First-principles data

crystal, symmetry, theory, average volume per atom [Å^3/atom], observed
SmCuS2, P21/c, r²SCAN, 19.3, volume = 19.29 Å³/atom (diffraction)
Al6Hf2Ge, C2/m, r²SCAN, 17.2, -
Pt2PdY2, P4/mbm, r²SCAN, 20.8, -
C6H5AgN2O2S, P212121, r2SCAN+rVV10, 10.4, "volume = 11.01 Å³/atom (298 K, diffraction)"